- CaB4O7 (P2_1/c): MACE-MPA-0 (a learned potential that was trained on PBE), at its own relaxed structure and not DFT's V/N 10 Å^3/atom
- AsSeI (P2_1/c): DFT-HSE06 V/N 34 Å^3/atom [experiment: volume 30.09 Å³/atom (diffraction)]
- FeGa3 (P4_2/mnm): r2SCAN-L E_f -0.2 eV per atom [experiment: formation enthalpy -99.2 kJ/mol (powder, 298 K, direct synthesis calorimetry)]
- Fe3Al2Si4 (Cmcm), on the r2SCAN structure: RPA E_f -0.3 eV per atom
- Na2Zn3(SeO3)4 (C2/c): r2SCANh calculated Eg^dir 5.09 eV
- VAu2 (Cmcm): revTPSS (remark: in its own antiferromagnetic order) magnetic moment per atom 0.0 Bohr magnetons per atom
- LaIr3 (R-3m): DFT-PBEsol E_f -0.5 eV per atom
- cubic GaMo4S8: revPBE magnetic moment per atom 0.1 Bohr magnetons per atom
- W5B21 (P6_3/m): optB88-vdW E_f -0.2 eV per atom
- rock-salt SrS (Fm-3m): r2SCAN+D4 ε(0) 10 [experiment: static permittivity 9.4]
- K2Ce(PO4)2 (I4_1/amd): DFT (LDA) E_f -2.9 eV per atom
- rhombohedral Bi2Te3: PET-MAD (a learned potential that was trained on r2SCAN), at its own relaxed structure and not DFT's E_f -0.3 eV per atom [experiment: formation enthalpy -77.4 kJ/mol (298 K)]
- hexagonal ReB2 (P63/mmc): MS2 rigidity modulus μ of the isotropic aggregate 292 GPa, polycrystalline elastic modulus E 690 GPa, polycrystalline Poisson's ratio ν 0.182, elastic stiffness coefficient c11 685 GPa, elastic stiffness coefficient c12 173 GPa, elastic stiffness coefficient c13 127 GPa [experiment: shear modulus 276 GPa (polycrystal, 300 K, resonant ultrasound spectroscopy), Young's modulus 661 GPa (hexagonal ReB2 type, 295 K, resonant ultrasound spectroscopy), Poisson's ratio 0.21 (hexagonal ReB2 type, 295 K, resonant ultrasound spectroscopy), C11 674 GPa (hexagonal ReB2 type, 295 K, resonant ultrasound spectroscopy), C12 192 GPa (hexagonal ReB2 type, 295 K, resonant ultrasound spectroscopy), C13 185 GPa (295 K, resonant ultrasound spectroscopy)]
- CuN3 (I4_1/a): DFT-PBE E_f 0.6 eV per atom [experiment: formation enthalpy 281 kJ/mol]
- Rb3Ta2AsS11 (Cc): r2SCAN+D4 calculated E_gap 2.1 eV [experiment: optical gap 2.21 eV (powder, electronic absorption spectroscopy)]
- Ba3ThSe7 (Imm2), r2SCAN+rVV10 optimized structure: DFT-HSE06 calculated E_gap 1.8 eV
- half-Heusler HfCoSb (F-43m): PBE+D3 elastic stiffness coefficient c33 296 GPa, elastic stiffness coefficient c44 79.2 GPa, elastic stiffness coefficient c66 79.2 GPa
- antifluorite Rb2O: BEEF-vdW V/N 28 Å^3/atom [experiment: volume 25.52 Å³/atom (diffraction)]
- Li2In2GeS6 (Cc), r2SCAN-optimized structure: mTASK calculated Eg^dir 3.63 eV [experiment: band gap 3.45 eV]
- eulytine-type Bi4Ge3O12: HSE06, corrected for spin-orbit coupling E_f -1.4 eV per atom
- orthorhombic Ag2SO4 (Fddd): BLYP lattice parameter a 5.133 angstrom, b-axis lattice constant 12.219 angstrom, cell length c 14.706 angstrom [experiment: a = 5.82 Å (oF56, on the paper's own axes)]
- rock-salt CeN: PBE0 V/N 17 Å^3/atom [experiment: volume 15.73 Å³/atom (diffraction)]
- yellow-phase CsPbI3: RPBE E_f -1.1 eV per atom [experiment: formation enthalpy -538.9 kJ/mol, or -1.117 eV/atom (solution calorimetry in DMSO)]
- AlB2-type VB2: vdW-DF2 rigidity modulus μ of the isotropic aggregate 211 GPa, polycrystalline elastic modulus E 497 GPa, polycrystalline Poisson's ratio ν 0.178, elastic stiffness coefficient c11 625 GPa, elastic stiffness coefficient c12 110 GPa, elastic stiffness coefficient c13 116 GPa [experiment: Young's modulus 510 GPa]